At the PBEsol level, Fe2Pd6Cu(010) surface [Fmmm] (film thickness 10.9 Å) shows a surface energy γ of 1.7 J/m^2.
At the r2SCAN level, Ir substituting for Sn (IrSn) in stannite Cu2CdSnSe4 (substituted fraction x = 1/4) shows a unit-cell edge length a of 5.837 Å, a c-axis lattice parameter of 11.32 Å, an avg. dopant–NN distance (4 neighbors) of 2.387 Å and a relative variation of the volume per atom of -1.987 %.
According to r2SCAN, V8W5 [R-3m] has a density of states N(E) averaged over approximately EF ± 0.4 eV of 0.811 states/eV per atom.
According to SevenNet-l3i5 (machine-learned potential), Sb substituting for Se (SbSe) in ordered Mg0.25Zn0.75Se [P-43m] (substituted fraction x = 1/16) has a substitution energy of 2.1 eV.
In the lab, Ag (Fm-3m) shows a mean surface energy of 1.14 J/m² (crystal-vapor). According to EAM (force field), 4H hexagonal Ag(10-11) surface (film thickness 6.6 Å) has a surface energy γ of 0.7 J/m^2.
At the HSE06+D3 level, V2Se5 [Pmmn] shows a unit-cell edge length a of 4.463 Å, a cell length b of 14.50 Å, a mass density of 4.010 g/cm3, a ⟨dNN⟩ of 2.241 Å and an avg. distance from V to its 5 NNs of 2.378 Å.
At the r2SCAN+rVV10 level, Pt3NiO8 [R-3m] shows a unit-cell edge length a of 6.069 Å, a c-axis lattice parameter of 12.78 Å, a mass density of 9.432 g/cm3, a ⟨dNN⟩ of 1.949 Å and a mean spacing of neighbouring layers of 4.261 Å.
Experimentally, BaCu2Se2 (Pnma) has an optical gap of 1.8 eV (roughly, at room temperature, by optical transmission and diffuse reflectance, on a polycrystal). According to PBEsol, the (11-20) surface of BaCu2Se2 [P-3m1] (8.3 Å film) has a calculated Eg of 0.9 eV.
According to SevenNet-0 (machine-learned potential), Y3MnAl3Ge2 [P-62m] has a shear modulus (VRH average) of 28.28 GPa, an isotropic Young's modulus in the Voigt–Reuss–Hill (VRH) scheme of 75.59 GPa, a single-crystal elastic constant C11 of 102.9 GPa, a single-crystal elastic constant C12 of 59.42 GPa, a single-crystal elastic constant C13 of 61.03 GPa and a single-crystal elastic constant C33 of 129.4 GPa.
At the HSE06 level, Ta4RhGa [I422] shows a density of states N(E) averaged over approximately EF ± 0.4 eV of 0.704 states/eV per atom.
According to r2SCAN, Mo substituting for Cd (MoCd) in cinnabar-phase CdTe (substituted fraction x = 1/12) has a unit-cell edge length a of 4.433 Å, a c-axis lattice parameter of 10.53 Å, an avg. dopant–NN distance (4 neighbors) of 2.868 Å and a relative variation of the volume per atom of -4.601 %.
At the r2SCAN+rVV10 level, Ge substituting for S (GeS) in galena (PbS) (substituted fraction x = 1/16) (remark: doubtful: the moment doesn't fit the electron count, so bands are partly filled on this k-mesh) shows a net spin magnetisation per cell of 1.016 μ_B and a largest atomic spin magnetic moment of 0.325 μ_B.
According to vdW-DF3-opt1, the (110) surface of TaNbW2 [P4/mmm] (4.5 Å film) has a work function of 4.7 eV.
At the HSE06 level, V2Ni3(001) surface [Cmcm] (film thickness 8.2 Å) shows a density of states N(E) averaged over approximately EF ± 0.2 eV of 0.392 states/eV per atom, a spin polarization P close to the Fermi level of 0.61 % and a largest atomic spin magnetic moment of 1.960 μ_B.
According to LDA, ordered Mg0.5Cd0.25Hg0.25Se(11-20) surface [P3m1] (film thickness 4.3 Å) (remark: doubtful: it includes the strain energy of another functional's geometry) has a surface energy γ of 0.4 J/m^2.
At the r2SCAN+D3(BJ)-ATM level, the (11-20) surface of MgCu2Se2 [R-3m] (7.8 Å film) shows an IP of 5.0 eV.
According to PBEsol, V3Mo2Rh [P4/mmm] has an enthalpy of formation of -0.2 eV per atom.
According to r2SCAN+rVV10, Bi substituting for Se (BiSe) (site 4 of 6) in ordered Sn0.5Ge0.5Se0.75Te0.25 [Pm] (substituted fraction x = 1/12) has a substitution energy of 1.9 eV.
According to SCAN+rVV10, Ta2RuNiSi2(11-20) surface [R3m] (film thickness 4.1 Å) (remark: doubtful: the gap is so narrow that the bands may be crossed or inverted) has a calculated minimum direct energy gap of 0.082 eV.
According to HSE06, Cd substituting for Sn (CdSn) in Zr6AuSn [Pm-3] (substituted fraction x = 1/4) has a density of states N(E) averaged over approximately EF ± 0.4 eV of 0.665 states/eV per atom.
According to mBEEF, Mo substituting for Ru (MoRu) in Ta2RuPt [I4/mmm] (substituted fraction x = 1/8) (remark: doubtful: it includes the strain energy of another functional's geometry) has a substitution energy of 1.2 eV.
At the r2SCAN+rVV10 level, the (110) surface of Co3CuAl2 [P4mm] (7.9 Å film) shows a density of states N(E) averaged over approximately EF ± 0.2 eV of 0.661 states/eV per atom, a spin polarization P close to the Fermi level of -52.92 % and a largest atomic spin magnetic moment of 1.836 μ_B.
At the r2SCAN-L level, SrY2Sn9 [P4/mmm] shows a density of states N(E) averaged over approximately EF ± 0.4 eV of 0.484 states/eV per atom.
According to N12, Mn6Pt2PdNi [P4mm] (remark: doubtful) has a magnetic moment per atom of 1.7 Bohr magnetons per atom.